Simulation summary

Calculations on MgAlO(PO4) (P21/c) with r2SCAN, of the electrons alone, at long wavelengths yield a n of 1.550 and an optical anisotropy Δn of 0.024.
Calculations on Fe4CoSiB2 (I4/mcm, #140) with r²SCAN yield a shear modulus of elasticity of 110 GPa and a Young's modulus E of 281 GPa.
Calculations on Mg3NF3 (Pm-3m, #221) with r²SCAN yield a theoretical density of 3.21 g/cm^3, an E_hull (compound itself excluded from the hull) of -15 meV/atom and a cohesive energy of 4.61 eV/atom. Measurements on it find a density of 3.18 g/cm³ (cubic, X-ray density, powder X-ray diffraction).
With PBEsol+DMFT at 600 K with a fixed double counting, paramagnetic, we obtain for V8Co (R-3, #148) (double counting: fixed, bands: pbesol, kelvin: 600) a paramagnetic DMFT band gap of 0.0 eV, a mass enhancement m*/m from DFT+DMFT of 1.28, a DMFT electronic specific heat coefficient per formula unit of 30.7 mJ/(mol K²), a largest long-lived local moment along one axis in paramagnetic DMFT of 0.25 μ_B and a largest instantaneous local magnetic moment along one axis from DMFT of 1.89 μ_B.
With r2SCAN+rVV10, we obtain for La4N2Cl (P-3m1, #164) (spin-restricted) a theoretical density of 6.24 g/cm^3, a cohesive energy of 5.50 eV/atom and a DOS at the Fermi level of 0.624 per eV per atom.
With r2SCAN+rVV10, we obtain for β-SeO2 a shear modulus of elasticity of 18 GPa and a Young's modulus E of 45 GPa.
With r²SCAN, we obtain for the Zr8Bi(310) surface (I4/mmm, #139) a surface energy σ of 1.5 J m-2.
With HSE06, we obtain for KGeON (Pca21) a theoretical E_g^dir of 4.47 eV.
With r²SCAN, we obtain for fcc Pb a volume of 31 Å³/atom. Experiment gives it a volume of 30.32 Å³/atom (diffraction).
Calculations on the (213) surface of YPS4 (I41/acd) with r²SCAN yield a surface energy σ of 0.3 J m-2.
With r²SCAN, we obtain for ThHg2Sn (P4/mmm, #123) a total magnetic moment per atom of 0.0 Bohr magnetons per atom.
With HSE06, we obtain for CdCr2Se3S (Imm2, #44) a theoretical E_g^dir of 1.69 eV.
Calculations on the Sc3Ni3Al(112) surface (Cmcm, #63) (spin-restricted) with r²SCAN yield a workfunction of 3.7 eV.
Calculations on TiRe2 (I4/mmm, #139) with r²SCAN yield a shear modulus of elasticity of 142 GPa and a Young's modulus E of 367 GPa.
Calculations on the CaPdSb(210) surface (Pnma, #62) with r2SCAN+rVV10 yield a surface energy σ of 1.0 J m-2.
With HSE06, we obtain for CaCr3O(PO4)3 (P21/m, #11) a theoretical E_g^dir of 3.40 eV, a theoretical density of 3.52 g/cm^3 and an E_hull (compound itself excluded from the hull) of 20 meV/atom.